ilmenite-type lithium metaniobate in R-3, +2% biaxial strain parallel to (11-20) by r²SCAN -> V/N 11.5 Å³ per atom [expt.: unstrained LiNbO3 (R-3): volume = 11.26 Å³/atom (diffraction)]
Ca4Sc6O13 in I-43m by r²SCAN -> cell parameter a 9.377 Å, ρ_calc 2.570 g/cm³, mean NN distance 2.042 Å, average distance d_avg from Sc to the 4 nearest atoms 1.975 Å
BaAg2SiS3Se in Cm by PBEsol -> directional harmonic mean hole mass ⟨1/mh*⟩⁻¹ 0.455 m₀
Ga4AlN2As3 in R3m by PET-MAD-S 1.6 (machine-learned potential) -> bulk elastic modulus 90 GPa
InAl2NAs2 in P3m1, -1.5% biaxial strain parallel to (0001) by PBEsol -> strain energy 5.065 meV/atom, mean in-plane stress σ∥ (positive = tensile) -2.697 GPa
WVS2Se2 in P3m1 by r²SCAN -> DOS within ~0.2 eV of EF 0.149 states/eV per atom, DOS spin polarization near EF -64.22 %, maximum site-projected spin moment 0.980 μB
NaMoGa2F6 in Fm-3m by SevenNet-0 (machine-learned potential) (remark: without LO-TO splitting) -> maximum zone-center phonon frequency (no LO-TO splitting) 482 cm^-1
Ti3S2O4 in C2/m by LDA (VWN) -> computed energy band gap 1.09 eV
LaIn2O4I in P4/mmm by r²SCAN -> electron band mass 0.14 m₀
Al2AgCu5 in P4/mmm by r²SCAN+SOC -> V/N 12.9 Å³ per atom
Nb2S in P4/nmm by SCAN+rVV10 -> DOS within ~0.2 eV of EF 0.617 states/eV per atom
NbSiP in P4/nmm, +3% [001]/[110] shear strain by HSE06 -> computed energy band gap 0.00 eV
NiCuAl2 in P4/mmm by r²SCAN -> ρ_calc 5.965 g/cm³, mean NN distance 2.516 Å, cell parameter a 4.097 Å, c-axis length 2.923 Å, mean distance between the copper site and the 14 closest atoms 2.683 Å
A15 Ti3Au by r²SCAN -> DOS within ~0.2 eV of EF 0.891 states/eV per atom
SnGeN2 in I-42d by PBEsol -> V/N 14.2 Å³ per atom
B4 zinc monoxide, -1% biaxial strain parallel to (10-10) by PBEsol+U -> V/N 10.5 Å³ per atom [expt.: unstrained ZnO (P63mc): volume = 11.80 Å³/atom (diffraction)]